Simulation summary

## high quartz (silicon(IV) oxide)
r2SCAN results
remark: doubtful: it includes the strain energy of another functional's geometry
formation energy per atom: -2.92 eV per atom
experimental value: SiO2 (phase not stated): formation enthalpy = -910.7 kJ/mol (298 K)

## lead zirconium oxide (PbZrO₃) (P4mm, #99), on the lattice of PbTiO3
PBEsol results
remark: without LO-TO splitting
maximum zone-center phonon frequency (no LO-TO splitting): 728 cm⁻¹

## Si₂C₃ (I4̄m2, #119), +1.2% uniaxial strain along [001]
Tersoff (force field) results
elastic strain energy: 1.879 meV atom⁻¹
stress along the uniaxial loading direction (positive for tension): 5.282 GPa

## TiPtSi (Pnma, #62), -1.5% biaxial strain in the (001) plane
PBEsol results
atomic volume: 14.3 Å^3/atom

## LiBiO₂ (P6̄m2, #187)
r2SCAN+D3(BJ) results
calculated smallest direct gap: 1.763 eV

## ordered ZnS₀.₇₅Te₀.₂₅ (P3m1, #156)
PBEsol results
remark: without LO-TO splitting
maximum zone-center phonon frequency (no LO-TO splitting): 333 cm⁻¹

## LiAl₇ (P6̄m2, #187)
r2SCAN results
mean density of states in a window of roughly ±0.2 eV centred on E_F: 0.353 states/eV per atom

## LiPtGa2 (Fm-3m)
PBE results
remark: without LO-TO splitting
maximum zone-center phonon frequency (no LO-TO splitting): 335 cm⁻¹

## YZn2Si2 (P-3m1)
PET-OMat-S (machine-learned potential) results
remark: without LO-TO splitting
maximum zone-center phonon frequency (no LO-TO splitting): 304 cm⁻¹

## vanadium diboride (VB₂) (P6₃/mmc, #194)
MACE-MPA-0 (machine-learned potential) results
atomic volume: 8.4 Å^3/atom
experimental value: VB2 (P6/mmm): volume = 7.82 Å³/atom (diffraction)

## ordered Mg₀.₁₂₅Zn₀.₈₇₅O (C2/m, #12), +0.5% biaxial strain in the (001) plane
PBEsol results
elastic strain energy: 0.339 meV atom⁻¹
half-trace of the in-plane stress tensor (compression negative): 1.315 GPa

## AgCuGa (I4mm, #107)
PBEsol results
formation energy per atom: -0.03 eV per atom

## Sr5V3Cr2O15 (P-3m1)
PBE+U results
net spin moment: 0.04 Bohr magnetons per atom

## Cd₃Hg₂S₃Se₂ (R3m, #160)
PET-MAD-S 1.6+D3(BJ) (machine-learned potential) results
formation energy per atom: -0.58 eV per atom

## HfVWC₂ (R3m, #160)
PET-OMAD-S (machine-learned potential) results
elastic stiffness constant C44: 108.0 GPa
ν_H: 0.276
longitudinal sound velocity v_l (polycrystalline): 5.688 km/s
v_t (polycrystal): 3.163 km/s
Θ_D (elastic): 460.7 K

## ordered Si₀.₅Ge₂.₅P₄ (Pm, #6)
HSE06 results
calculated VBM–CBM gap: 0.22 eV

## hafnium(IV) silicate (HfSiO₄) (F4̄3m, #216), -1% biaxial strain in the (111) plane
PBE results
conduction-band effective mass: 0.65 mₑ

## Hf₂Sn₂PtSe₁₀ (P3m1, #156)
SCAN results
remark: doubtful: it includes the strain energy of another functional's geometry
formation energy per atom: -0.82 eV per atom

## Sc₂CuSiN₄ (P6̄m2, #187)
LDA results
mean density of states in a window of roughly ±0.2 eV centred on E_F: 0.480 states/eV per atom

## Hf₂Ti₂AlN₃ (P3̄m1, #164), +1.5% biaxial strain in the (0001) plane
PW91 results
mean density of states in a window of roughly ±0.4 eV centred on E_F: 0.313 states/eV per atom

## NiSi2 (Fm-3m), -3% uniaxial strain along [001]
PBEsol results
atomic volume: 13.0 Å^3/atom
experimental value: unstrained NiSi2 (Fm-3m): volume = 13.17 Å³/atom (diffraction)

## Hf₂ZrS₂Se₄, two-dimensional crystal, +0.75% uniaxial strain in its plane, at right angles to a shortest lattice vector
LDA results
remark: doubtful
E_vac − E_CBM: 5.20 eV

## MnSnCl₆ (R3, #146), +3% biaxial strain in the (0001) plane
rev-vdW-DF2 results
strain perpendicular to the (0001) plane: -1.228 %

## Li2MnF6 (P42/mnm), -0.8% biaxial strain in the (001) plane
PBEsol results
strain perpendicular to the (001) plane: 0.435 %